Sn2GePb5 in Cmm2 (+3% equibiaxial strain in (001)) was studied in AM05, where its volume equals 38.3 Å³ per atom.
InMo3 in Cmmm was studied in PET-OMat-S (machine-learned potential), where its volume equals 17.1 Å³ per atom.
LaAg3Ca2 in P4/mmm was studied in LDA, where its volume equals 23.9 Å³ per atom.
Within SevenNet-l3i5 (machine-learned potential), Pb4SSe2Te in P4/mmm is found to have a volume of 30.8 Å³ per atom.
Within rMS-RPBEl, WSnO5 in Amm2 is found to have a volume of 14.4 Å³ per atom.
Ga5P2As3 in I-4m2 was studied in GGA-PBEsol, where its volume equals 21.6 Å³ per atom.
Within GGA-PBEsol, W5Nb2 in R-3m (-0.5% equibiaxial strain in (0001)) is found to have a volume of 16.1 Å³ per atom.
Within GGA-PBEsol, Ta2W5Nb in I4/mmm is found to have a volume of 16.3 Å³ per atom.
Within rigid-ion Morse (force field), MgZnO2 in R3m (-2% biaxial strain in the (0001) plane) is found to have a volume of 11.6 Å³ per atom.
MoMn2 in I4/mmm was studied in OFR2 (remark: doubtful), where its volume equals 12.7 Å³ per atom.
Within PET-MAD-S 1.6 (machine-learned potential), Zn2CdMg2Te5 in R3m is found to have a volume of 31.8 Å³ per atom.
IrTi in Cmmm (-1.5% equibiaxial strain in (001)) was studied in r²SCAN, where its volume equals 14.5 Å³ per atom. In experiments on unstrained IrTi (P4/mmm), the volume is 14.74 Å³/atom (diffraction).
Sr2Pd in I4/mcm was studied in r²SCAN, where its volume equals 33.6 Å³ per atom.
Within HISS, CuAgBa2 in R3m (-2% equibiaxial strain in (11-20)) is found to have a volume of 39.5 Å³ per atom.
Within OFR2, aluminum arsenate in F-43m is found to have a volume of 20.2 Å³ per atom. As measured, AlAsO4 (P3121) has a volume of 13.68 Å³/atom (diffraction).
CdHgZn2S4 in Cm (+1.5% uniaxial strain along [010]) was studied in GGA-PBEsol, where its volume equals 22.1 Å³ per atom.